Simulation summary

orthorhombic CsYCdSe<sub>3</sub> (Cmcm, No. 63) was studied in PET-OMat-S (machine-learned potential), where its cell volume per atom equals 33.0 Å^3/atom. In experiments on it, the volume is 30.91 Å³/atom (153 K, diffraction).
Within DFT-PBEsol, rhombohedral CrWF<sub>6</sub> (R-3, No. 148) is found to have an enthalpy of formation of -2.19 eV per atom.
tetragonal Nb<sub>2</sub>Co<sub>3</sub>Al (P4/mmm, No. 123) ((110) in-plane biaxial strain of +4.5%, no out-of-plane cell relaxation) was studied in DFT-r2SCAN, where its average nearest-neighbor distance equals 2.601 angstrom, its minimum first-shell distance around Al equals 2.496 angstrom and its d<sub>max</sub> from Al to its first coordination shell equals 2.566 angstrom.
tetragonal Ag<sub>3</sub>CuS<sub>2</sub> (I4<sub>1</sub>/a, No. 88) (+1.6% (001) biaxial strain) was studied in DFT-PBEsol (remark: doubtful), where its m<sub>h</sub>* (harmonic average over directions) equals 0.588 m_0.
Within r2SCAN-L, tetragonal Ti<sub>6</sub>CoCu (I4/mmm, No. 139) is found to have a density of states within about 0.2 eV of the Fermi energy of 1.031 states/eV per atom.
Within WC, rhombohedral HgZn<sub>6</sub>S<sub>7</sub> (R3m, No. 160) (remark: doubtful: it includes the strain energy of another functional's geometry) is found to have an enthalpy of formation of -0.70 eV per atom.
ReNi4 (I4/m) was studied in DFT-HSE06, where its bulk modulus B<sub>0</sub> equals 270 GPa.
monoclinic Ti<sub>3</sub>Nb<sub>2</sub>C<sub>4</sub> (C2/m, No. 12) was studied in PET-OMat-S (machine-learned potential), where its enthalpy of formation equals -0.77 eV per atom.